DFT results

- fcc copper, pressure: 4 GPa: r2SCAN atomic volume 11 Å³/atom [experiment: Cu (Fm-3m) at ambient pressure: volume = 11.79 Å³/atom (293 K, diffraction)]
- InAl2P2As (I-4m2, no. 119): PBE+D3 enthalpy of formation -0.5 eV atom⁻¹
- Hf2Pd (I4/mmm, no. 139): PBEsol basal-plane resistivity scaling figure of merit (ρ0λ) 12.13 10⁻¹⁶ Ω m², bulk resistivity × MFP, c direction 12.28 10⁻¹⁶ Ω m²
- ordered Hf0.75Zr0.25N (P-6m2, no. 187): r2SCAN elastic stiffness constant C33 567.0 GPa, elastic stiffness constant C44 127.9 GPa, Hill-averaged Poisson ratio 0.243, isotropic aggregate VP 6.412 km s⁻¹, aggregate shear-wave velocity VS 3.734 km s⁻¹, Debye characteristic temperature from elastic data 542.9 K
- TiTaVC2 (R3m, no. 160): PBEsol enthalpy of formation -0.7 eV atom⁻¹
- anatase (titania): PBEsol (remark: without LO-TO splitting) maximum zone-center phonon frequency (no LO-TO splitting) 622 cm⁻¹ [experiment: highest zone-centre phonon = 639 cm⁻¹ (anatase, powder, Raman)]
- rock-salt ZrC (Fm-3m), at 6 GPa: PET-OMAD-S (machine-learned potential) directionally averaged linear coefficient of thermal expansion (CTE) at room temperature 5.350 ppm/K, Grüneisen parameter at room temperature 1.483 [experiment: ZrC (face-centred cubic, Fm-3m) at ambient pressure: linear thermal expansion coefficient = 6.74 10⁻⁶/K (ceramic)]
- Tl (thallium metal) (Im-3m, no. 229): PBEsol density of states within about 0.2 eV of the Fermi energy 0.456 states/eV per atom, average Fermi velocity 12.51 10⁵ m/s, modulus of rigidity (Hill average) 7.61 GPa, polycrystalline Young's modulus (Hill) 21.33 GPa, elastic stiffness constant C11 40.83 GPa, elastic stiffness constant C12 34.21 GPa [experiment: C11 = 43 GPa (at 523 K, by inelastic neutron scattering), C12 = 39 GPa (at 523 K, by inelastic neutron scattering); Tl (P63/mmc): shear modulus = 2.7 GPa, Young's modulus = 7.94 GPa (polycrystal, 298 K)]
- PdAg2Sn (Fm-3m, no. 225): LAK enthalpy of formation 0.0 eV atom⁻¹
- Ta2CuAl5 (P4/mmm, no. 123): PBEsol density of states within about 0.2 eV of the Fermi energy 0.517 states/eV per atom, modulus of rigidity (Hill average) 84.96 GPa, polycrystalline Young's modulus (Hill) 212.3 GPa, elastic stiffness constant C11 210.4 GPa, elastic stiffness constant C12 140.3 GPa, elastic stiffness constant C13 78.33 GPa
- rutile-type iridium dioxide, -1.2% biaxial strain parallel to (001): PBEsol density of states within about 0.2 eV of the Fermi energy 0.453 states/eV per atom, ħω_p (directional average) 4.002 eV, intraband plasma energy for polarisation parallel to the basal plane 4.282 eV, c-axis Drude plasma frequency 3.374 eV, product of resistivity and electron mean free path, averaged over directions 11.76 10⁻¹⁶ Ω m², basal-plane resistivity scaling figure of merit (ρ0λ) 10.67 10⁻¹⁶ Ω m²
- beta-strontium bromide: PBEsol (remark: without LO-TO splitting) maximum zone-center phonon frequency (no LO-TO splitting) 113 cm⁻¹
- ScCu (Pm-3m, no. 221), using the ScAu cell parameters: SCAN density of states within about 0.2 eV of the Fermi energy 0.703 states/eV per atom, average Fermi velocity 5.095 10⁵ m/s, polycrystalline Young's modulus (Hill) 95.36 GPa, elastic stiffness constant C11 105.5 GPa, elastic stiffness constant C12 35.60 GPa, elastic stiffness constant C44 41.54 GPa
- CaF2-type platinum dialuminide, +3% biaxial strain parallel to (110): MEAM (force field) lowest optical-branch frequency at the BZ center (negative for an imaginary mode) 300.4 cm⁻¹
- MnP-type palladium monosilicide (Pnma, no. 62): PET-OMAD-S (machine-learned potential) atomic volume 15 Å³/atom [experiment: volume = 14.65 Å³/atom (diffraction)]
- cubic KTO, +1.2% biaxial strain parallel to (001): PBE calculated minimum direct band gap 2.673 eV [experiment: unstrained KTaO3 (Pm-3m): smallest direct gap = 4.15 eV (295 K, spectroscopic ellipsometry)]
- Sc2GaN3 (I4/mmm): PBEsol elastic stiffness constant C33 370.0 GPa, elastic stiffness constant C44 154.8 GPa, Hill-averaged Poisson ratio 0.220, isotropic aggregate VP 8.796 km s⁻¹, aggregate shear-wave velocity VS 5.270 km s⁻¹, Debye characteristic temperature from elastic data 788.6 K
- Mg3As2 (magnesium arsenide) (C2/m, no. 12): PBEsol modulus of rigidity (Hill average) 25.81 GPa, polycrystalline Young's modulus (Hill) 67.23 GPa, maximum phonon frequency at Γ (simulation cell) 343.6 cm⁻¹, Hill-averaged Poisson ratio 0.302, isotropic aggregate VP 5.089 km s⁻¹, aggregate shear-wave velocity VS 2.708 km s⁻¹
- ordered InSb0.25P0.75 (P-43m, no. 215): PBEsol bulk modulus B 58 GPa
- β-CoGa: PBE (remark: without LO-TO splitting) maximum zone-center phonon frequency (no LO-TO splitting) 229 cm⁻¹
- ordered Ge0.75Si0.25 (P-4m2, no. 115), +3% biaxial strain parallel to (001): PBE strain energy Es 15.50 meV per atom, mean in-plane stress (negative in compression) 3.417 GPa
- AuCu2In (P-3m1, no. 164): PBEsol (remark: without LO-TO splitting) maximum zone-center phonon frequency (no LO-TO splitting) 215 cm⁻¹
- SrLa3Bi2 (Immm): SevenNet-0 (machine-learned potential) enthalpy of formation -0.7 eV atom⁻¹
- SrCa2NBi (P4/mmm): PET-OMAD-S (machine-learned potential) atomic volume 24 Å³/atom
- Ta3HfC4 (Pm-3m, no. 221), using the Ta3TiC4 cell parameters: PBEsol calculated energy band gap 0.0 eV
- B2 RhY (Pm-3m): r2SCAN λ 0.104, mean free path of electrons at room temperature 25.68 nm
- GaAl2P2Sb (P3m1, no. 156): LDA elastic stiffness constant C33 152.3 GPa, elastic stiffness constant C44 37.42 GPa, Hill-averaged Poisson ratio 0.258, empirically predicted hardness HV 6.590 GPa, isotropic aggregate VP 5.939 km s⁻¹, aggregate shear-wave velocity VS 3.393 km s⁻¹
- V3Co (Pm-3n): PBEsol lowest optical-branch frequency at the BZ center (negative for an imaginary mode) 169.0 cm⁻¹
- half-Heusler lithium zinc arsenide (F-43m, no. 216), pressure: 16 GPa: HSE06@PBE calculated energy band gap 1.4 eV [experiment: LiZnAs (F-43m) at ambient pressure: band gap = 1.5 eV (direct)]
- NaAg2 (Fd-3m, no. 227), +0.5% biaxial strain parallel to (001): MACE-MPA-0 (machine-learned potential) atomic volume 22 Å³/atom [experiment: unstrained NaAg2 (Fd-3m): volume = 20.72 Å³/atom (diffraction)]
- CrSi2 (P6422): PBE atomic volume 12 Å³/atom [experiment: volume = 12.02 Å³/atom (diffraction)]
- TaTiAl2 (P4/mmm, no. 123), (2,2) superlattice: PET-OMat-S (machine-learned potential) enthalpy of formation -0.3 eV atom⁻¹